{"formula": "CsRbLiInH6", "sg": "P3m1", "case": "+0.8% biaxial strain in the (0001) plane", "xc": "r2SCAN", "lattice strain perpendicular to the (0001) planes [%]": -0.021}
{"formula": "trigonal Hg5PbS2Te4", "sg": "P3m1, #156", "xc": "r²SCAN+rVV10", "atomic volume [Å^3/atom]": 33.0}
{"formula": "orthorhombic Co2Ge2NiPt", "sg": "Pmm2, #25", "xc": "TM", "near-Fermi-level density of states (DOS, window half-width ≈ 0.4 eV) [states/eV per atom]": 0.727, "spin polarization near EF [%]": -57.20, "maximum local spin moment [Bohr magnetons]": 1.198}
{"formula": "trigonal HfO6SnTi", "sg": "P312, #149", "xc": "r2SCAN", "atomic volume [Å^3/atom]": 11.4}
{"formula": "trigonal C4Hf2SnTi", "sg": "P3m1, #156", "xc": "HSE06", "me* [m_0]": 0.58}
{"formula": "ScAgZnAl", "sg": "F-43m", "xc": "HSE06", "ΔEf [eV per atom]": -0.33}
{"formula": "orthorhombic AlCu2Ni", "sg": "Pmm2, #25", "case": "at the lattice parameters of IrNiCu2", "xc": "BLYP", "near-Fermi-level density of states (DOS, window half-width ≈ 0.2 eV) [states/eV per atom]": 0.444, "⟨vF⟩ [10⁵ m/s]": 5.734}
{"formula": "SrBiAsO6", "sg": "P312", "case": "-1.2% biaxial strain in the (0001) plane", "xc": "PBEsol", "atomic volume [Å^3/atom]": 14.0}
{"formula": "monoclinic zinc molybdate", "sg": "P2/c, #13", "case": "-1.5% axial strain in the [001] direction", "measured": "unstrained ZnMoO4 (P-1): volume = 14.27 Å³/atom (diffraction)", "xc": "MACE-MPA-0 (machine-learned potential)", "atomic volume [Å^3/atom]": 11.5}
{"formula": "tetragonal C2TaTi", "sg": "P4/mmm, #123", "xc": "PBEsol", "phonon-limited basal-plane resistivity at room temperature [micro-ohm cm]": 13.60, "phonon contribution to the c-axis resistivity at room temperature [micro-ohm cm]": 12.87, "total EPC strength λ": 0.470, "electronic mean free path ℓ at room temperature [nm]": 7.310}
{"formula": "hexagonal NV3", "sg": "P6_322, #182", "case": "at the lattice parameters of Fe3N", "xc": "PET-OMat-S (machine-learned potential)", "lowest optical-branch frequency at the BZ center (negative for an imaginary mode) [cm^-1]": -69.83}
{"formula": "tetragonal Cs4FH3", "sg": "I4/mmm, #139", "xc": "r²SCAN+SOC", "atomic volume [Å^3/atom]": 30.7}